DFT results

GdFe2B2 (I4/mmm), (100) facet, 3.6 Å film | PBEsol+SOC | total magnetic moment per atom 2.12 μB per atom
InZnVF6 (P312), (11-20) surface, 10.7 Å film | r2SCAN | total magnetic moment per atom 0.22 μB per atom
Mn2FeAl (Fm-3m) | PBEsol (remark: not the ground state) | total magnetic moment per atom 1.71 μB per atom
Ni2PtF8, (001) slab, about 8 Å thick (on the ordered crystal's own axes), with H for the outermost F | PBEsol | total magnetic moment per atom 0.36 μB per atom
RbTiSe2, (001) slab, about 8 Å thick (on the ordered crystal's own axes), with Te for the outermost Se | HISS | total magnetic moment per atom 0.25 μB per atom
CrRhAs (P-62m), (10-10) facet, 11.1 Å film | AM05 (remark: not the ground state) | total magnetic moment per atom 1.20 μB per atom
Fe5CoNi4 (P4/mmm), (110) facet, 5.2 Å film | PBEsol | total magnetic moment per atom 1.81 μB per atom
FeF2 (C2/m), (110) facet, 12.0 Å film | HISS (remark: not the ground state) | total magnetic moment per atom 1.33 μB per atom
LiCrBr4 (P2/m), 2D slab, 2 layers | PBEsol+SOC | total magnetic moment per atom 0.50 μB per atom
Zr3RuFe2 (P4/mmm), (101) facet, 12.0 Å film | PBEsol (remark: doubtful) | total magnetic moment per atom 0.10 μB per atom
Pr2BiO2 (I4/mmm) | BEEF-vdW | total magnetic moment per atom 0.80 μB per atom
FeCoNi, (001) slab, about 11 Å thick (on the ordered crystal's own axes), with Cu for the outermost Fe | PBEsol | total magnetic moment per atom 1.31 μB per atom
Hf5MnRh4 (P4/mmm), (110) facet, 4.5 Å film | HSE06 | total magnetic moment per atom 0.24 μB per atom
Cu8Al, (100) slab, about 8 Å thick ({110} on the underlying cubic axes), with Co for the outermost Cu | SOGGA | total magnetic moment per atom 0.51 μB per atom
TiBiSe2 (P-6m2) | BEEF-vdW | total magnetic moment per atom 0.20 μB per atom
Ba2PoMnO6 (Fm-3m), (110) facet, 11.6 Å film | HSE12 (remark: not the ground state) | total magnetic moment per atom 0.30 μB per atom
VIrAl2 (Fm-3m), (110) facet, 8.5 Å film | HLE17 | total magnetic moment per atom 0.81 μB per atom
MnAu5Ni6 (Pmm2) | PBEsol (remark: doubtful) | total magnetic moment per atom 0.49 μB per atom
AgNiO2 (C2/c), (001) surface, 5.0 Å film | LDA | total magnetic moment per atom 0.24 μB per atom
PrCuSb2 (P4/nmm) | PBEsol | total magnetic moment per atom 0.51 μB per atom [experiment: saturation moment per atom = 0.35 μB (layered tetragonal, single crystal, in a saturating field, along c, 3 K, SQUID magnetisation)]
Co2PdNi (P-6m2) | r2SCAN | total magnetic moment per atom 1.22 μB per atom
GdCu2 (Fd-3m) | TM | total magnetic moment per atom 2.51 μB per atom
MnRhPtAl (F-43m), (110) facet, 8.6 Å film | PBEsol | total magnetic moment per atom 1.07 μB per atom
CaV3O8 (C2/m), (110) facet, 4.7 Å film | r2SCAN+rVV10 | total magnetic moment per atom 0.08 μB per atom
Fe3Ni3Pt8In2 (Fmm2) | r2SCAN+rVV10 | total magnetic moment per atom 0.90 μB per atom
Cu4MnTe4 (I-42m) | BEEF-vdW | total magnetic moment per atom 0.35 μB per atom
Mn2As2O7 (C2/m), (110) facet, 15.7 Å film | r2SCAN (remark: not the ground state) | total magnetic moment per atom 0.91 μB per atom
CoCu (R-3m), (11-20) facet, 7.4 Å film | rev-vdW-DF2 | total magnetic moment per atom 0.82 μB per atom
MnAuAg (I4mm), (110) facet, 7.1 Å film | HSE06 | total magnetic moment per atom 1.57 μB per atom
MnRhNiGa (F-43m) | PBEsol+SOC | total magnetic moment per atom 1.11 μB per atom
Fe4Ni5 (Immm), (010) facet, 17.6 Å film | r2SCAN (remark: doubtful: a label or description may not fit the structure that was computed) | total magnetic moment per atom 1.74 μB per atom
Mn3Si (R-3m) | PBEsol | total magnetic moment per atom 1.19 μB per atom